{"formula": "(411)-oriented tetragonal Al3TaZr4 surface", "sg": "I4/mcm, #140", "xc": "r²SCAN", "work function [eV]": 3.88}
{"formula": "(01-11)-oriented delta-Sb2Te surface", "xc": "rev-vdW-DF2", "work function [eV]": 4.43}
{"formula": "(100)-oriented cubic IrSrP surface", "sg": "P213, #198", "xc": "r²SCAN", "work function [eV]": 3.34}
{"formula": "(211)-oriented tetragonal Zr3P surface", "sg": "P42/n, #86", "xc": "r²SCAN", "work function [eV]": 3.79}
{"formula": "(101)-oriented tetragonal Ga2AsSe surface", "sg": "P4/mmm, #123", "xc": "PBEsol", "work function [eV]": 4.51}
{"formula": "(01-11)-oriented trigonal Co2Mn surface", "sg": "P-3m1, #164", "xc": "r²SCAN", "work function [eV]": 4.56}
{"formula": "(11-22)-oriented hexagonal hafnium phosphide surface", "sg": "P-6m2, #187", "xc": "r2SCAN+rVV10", "work function [eV]": 3.86}
{"formula": "(1-11)-oriented triclinic ordered TiGe0.125Si0.875 surface", "sg": "P-1, #2", "xc": "r²SCAN", "work function [eV]": 4.44}
{"formula": "(120)-oriented monoclinic Ga2RuSc surface", "sg": "P21/m, #11", "xc": "r²SCAN", "work function [eV]": 4.27}
{"formula": "(210)-oriented cubic MoTa2Ti surface", "sg": "F-43m, #216", "xc": "r²SCAN", "work function [eV]": 4.02}
{"formula": "(210)-oriented HT-PtTiGe surface", "xc": "r²SCAN", "work function [eV]": 4.59}
{"formula": "(001)-oriented tetragonal MnSmSi surface", "sg": "P4/nmm, #129", "xc": "r²SCAN", "work function [eV]": 2.57}
{"formula": "(211)-oriented tetragonal Nb3Si2 surface", "sg": "P4/mbm, #127", "xc": "r²SCAN", "work function [eV]": 4.19}
{"formula": "(001)-oriented orthorhombic AlYGe surface", "sg": "Cmcm, #63", "xc": "r²SCAN", "work function [eV]": 4.00}
{"formula": "(100)-oriented monoclinic BiTi5 surface", "sg": "P21/m, #11", "xc": "r2SCAN+rVV10", "work function [eV]": 3.93}
{"formula": "(11-2)-oriented monoclinic CuZr2As surface", "sg": "P21/m, #11", "xc": "r²SCAN", "work function [eV]": 3.88}
{"formula": "(110)-oriented bcc molybdenum surface", "experimental value": "work function = 4.95 eV ((110) face)", "xc": "r2SCAN+rVV10", "work function [eV]": 4.69}
{"formula": "(130)-oriented orthorhombic AlZn5La2 surface", "sg": "Cmcm, #63", "xc": "r2SCAN+rVV10", "work function [eV]": 3.43}
{"formula": "(101)-oriented orthorhombic InCa2 surface", "sg": "Pnma, #62", "xc": "r²SCAN", "work function [eV]": 3.16}
{"formula": "(121)-oriented tetragonal Au4Tm surface", "sg": "I4/m, #87", "xc": "r²SCAN", "work function [eV]": 4.44}
{"formula": "(112)-oriented tetragonal Sn2Ni2Sm surface", "sg": "P4/nmm, #129", "case": "no spin", "xc": "r²SCAN", "work function [eV]": 4.08}
{"formula": "(211)-oriented L12 lanthanum tristannide surface", "sg": "Pm-3m, #221", "xc": "r²SCAN", "work function [eV]": 3.71}
{"formula": "(312)-oriented tetragonal PdZr2 surface", "sg": "I4/mcm, #140", "xc": "r2SCAN+rVV10", "work function [eV]": 3.88}
{"formula": "(110)-oriented C11b Ni2Ta surface", "case": "no spin", "xc": "r²SCAN", "work function [eV]": 4.81}
{"formula": "(100)-oriented orthorhombic Al4Tb surface", "sg": "Imma, #74", "xc": "r²SCAN", "work function [eV]": 3.99}
{"formula": "(130)-oriented orthorhombic Nb4SiTe4 surface", "sg": "Pbam, #55", "xc": "r2SCAN+rVV10", "work function [eV]": 5.00}
{"formula": "(114)-oriented tetragonal Al2Ga2Ce surface", "sg": "I4/mmm, #139", "xc": "r²SCAN", "work function [eV]": 3.66}
{"formula": "(100)-oriented orthorhombic ReTiHf surface", "sg": "Imma, #74", "xc": "r²SCAN", "work function [eV]": 3.84}
{"formula": "(100)-oriented α-Pt3Nb surface", "xc": "r²SCAN", "work function [eV]": 5.05}
{"formula": "(10-1)-oriented monoclinic Nb2Ta3Ge4 surface", "sg": "P21/c, #14", "xc": "r²SCAN", "work function [eV]": 4.13}
{"formula": "(21-30)-oriented hexagonal Pb3NiLu5 surface", "sg": "P63/mcm, #193", "case": "no spin", "xc": "r2SCAN+rVV10", "work function [eV]": 4.08}
{"formula": "(01-15)-oriented rhombohedral Al4Co2Mn surface", "sg": "R-3m, #166", "xc": "r²SCAN", "work function [eV]": 4.52}